{"compound": "B2 RuGa", "method": "HSE06+D3", "magnetization M [μB per atom]": 0.11}
{"compound": "NaBa4Sb3O12", "space_group": "Im-3m, No. 229", "method": "PBE+D3", "volume per atom [Å^3/atom]": 14.4, "experiment": "volume 14.18 Å³/atom (298 K, diffraction)"}
{"compound": "auricupride (Cu3Au)", "method": "RPBE", "rigidity modulus μ of the isotropic aggregate [GPa]": 40.9, "polycrystalline elastic modulus E [GPa]": 111, "isotropic Poisson's ratio": 0.352, "elastic tensor component C11 [GPa]": 156, "elastic tensor component C12 [GPa]": 109, "elastic tensor component C13 [GPa]": 109, "experiment": "C11 190.7 GPa (fcc, single crystal, ordered), C12 138.3 GPa (single crystal); Cu3Au (fcc, Fm-3m): Young's modulus 114.74 GPa (polycrystal)"}
{"compound": "Li3Al2", "space_group": "R-3m", "method": "vdW-DF-cx", "formation enthalpy [eV/atom]": -0.17}
{"compound": "perovskite RbMnF3", "method": "B3LYP", "formation enthalpy [eV/atom]": -3.06}
{"compound": "stibnite Sb2S3", "space_group": "Pnma, No. 62", "method": "vdW-DF2", "length of lattice vector a [Å]": 12.108, "b lattice parameter [Å]": 4.009, "unit cell dimension c [Å]": 11.822, "experiment": "a = 11.284, b = 3.822, c = 11.203 Å (diffraction, on the paper's own axes)"}
{"compound": "corundum-type V2O3", "space_group": "R-3c", "method": "PBE", "elastic tensor component C33 [GPa]": 344, "elastic tensor component C44 [GPa]": 131, "elastic tensor component C66 [GPa]": 84.0, "experiment": "C33 316 GPa (high-temperature metallic phase, 298 K), C44 80 GPa (high-temperature metallic phase, 273 K)"}
{"compound": "D024 HfPd3", "space_group": "P6_3/mmc, No. 194", "method": "PBEsol", "volume per atom [Å^3/atom]": 15.5, "experiment": "volume 15.57 Å³/atom (diffraction)"}
{"compound": "clausthalite (PbSe)", "method": "RPBE", "volume per atom [Å^3/atom]": 31.2, "experiment": "volume 28.67 Å³/atom (298 K, diffraction)"}
{"compound": "paraelectric SbSI", "space_group": "Pnma", "method": "LDA", "formation enthalpy [eV/atom]": -0.35, "experiment": "SbSI (phase not stated): formation enthalpy -25.4 kcal/mol (vapour pressure measurement)"}
{"compound": "half-Heusler ErPdSb", "method": "r²SCAN", "rigidity modulus μ of the isotropic aggregate [GPa]": 49.7, "isotropic Poisson's ratio": 0.288, "elastic tensor component C12 [GPa]": 71.3, "elastic tensor component C13 [GPa]": 71.3, "elastic tensor component C44 [GPa]": 53.9, "elastic tensor component C66 [GPa]": 53.9}
{"compound": "A15 Mo3Al", "method": "PET-MAD (a learned potential that was trained on r2SCAN), at its own relaxed structure and not DFT's", "formation enthalpy [eV/atom]": -0.25}
{"compound": "MnAl2O4 spinel", "space_group": "Fd-3m", "method": "rev-vdW-DF2", "remark": "in its own antiferromagnetic order", "magnetization M [μB per atom]": 0.00}
{"compound": "rock-salt YS", "space_group": "Fm-3m", "method": "vdW-DF2", "volume per atom [Å^3/atom]": 22.6, "experiment": "volume 20.65 Å³/atom (diffraction)"}
{"compound": "Heusler Ru2VSi", "method": "HSE06+D3", "theoretical energy band gap [eV]": 0.00}
{"compound": "Sc5Si3", "space_group": "P63/mcm", "method": "PET-MAD (a learned potential that was trained on r2SCAN), at its own relaxed structure and not DFT's", "formation enthalpy [eV/atom]": -0.83, "experiment": "formation enthalpy -719.1 kJ/mol (solute-solvent drop calorimetry at 1473 K)"}
{"compound": "La2Ti2O7", "space_group": "P21", "method": "rVV10", "volume per atom [Å^3/atom]": 13.1, "experiment": "volume 12.65 Å³/atom (diffraction)"}
{"compound": "PtS", "space_group": "P4_2/mmc, No. 131", "method": "r2SCANh", "theoretical energy band gap [eV]": 1.54, "experiment": "optical gap 0.8 eV (300 K, direct)"}
{"compound": "rock-salt VN", "space_group": "Fm-3m", "method": "HSE06", "compression modulus [GPa]": 268, "experiment": "VN (Fm-3m): bulk modulus 267.7 GPa (film, from elastic constants measured by line-focus acoustic microscopy)"}
{"compound": "AgCd2GaS4", "space_group": "Pmn2_1, No. 31", "method": "PBE+D3", "formation enthalpy [eV/atom]": -0.58}
{"compound": "CrBr3", "space_group": "R-3, No. 148", "method": "r2SCAN-L", "theoretical smallest direct gap [eV]": 2.01, "experiment": "optical gap 1.48 eV (1.6 K, photoluminescence)"}
{"compound": "beta-LiAl", "space_group": "Fd-3m", "method": "LDA", "volume per atom [Å^3/atom]": 15.2}
{"compound": "kesterite Cu2ZnGeSe4", "method": "HSEsol", "theoretical energy band gap [eV]": 1.17, "experiment": "band gap 1.38 eV (powder, diffuse reflectance)"}
{"compound": "rocksalt TiN", "method": "BLYP", "zone-center TO phonon frequency [cm⁻¹]": 469}